Computed values

According to vdW-DF-cx, PtPd3Ni4 (I4/mmm) has a net magnetic moment of 0.53 μB/atom.
At the LDA+SOC level, Bi2RuFeO6 (#123) shows a net magnetic moment of 0.53 μB/atom.
At the r²SCAN level, Ti8CoPd3 (P4/mmm) (+2% biaxial strain in the (110) plane) shows a net magnetic moment of 0.05 μB/atom.
At the GAM level, UCuGa (#189) (remark: doubtful: it relaxed to a cell whose proportions differ from the given one's by over 8%) shows a net magnetic moment of 1.03 μB/atom.
Measurements on unstrained MnCoGe (orthorhombic TiNiSi-type, Pnma) find a saturation moment per atom of 1.287 μB (literature measurement). At the LDA level, MnCoGe (#62) (+3.38% shear strain between [100] and [001]) shows a net magnetic moment of 1.10 μB/atom.
At the GGA-PBEsol level, Mg6MnAs2 (#189) (-1.5% uniaxial strain along [0001]) shows a net magnetic moment of 0.40 μB/atom.
According to LDA, NbMnPd6 (P4/mmm) has a net magnetic moment of 0.56 μB/atom.
At the r²SCAN level, Pd6CoAl2 (#69) (+2% biaxial strain in the (001) plane, other dimensions held) (remark: doubtful: the cells may be in different spin or electronic states, so their differences needn't come from the stated change) shows a net magnetic moment of 0.27 μB/atom.
According to LDA, Fe3Cu2Co2 (#12) has a net magnetic moment of 1.47 μB/atom.
According to r²SCAN, CoFe3Ni4 (#123) (+1.5% shear strain between [100] and [001]) has a net magnetic moment of 1.65 μB/atom.
According to GGA-PBEsol, RbNdS2 (R-3m) (+4.5% shear strain between [0001] and [11-20]) has a net magnetic moment of 0.75 μB/atom.
According to GGA-PBEsol, FeCo2Al3 (#123) has a net magnetic moment of 0.06 μB/atom.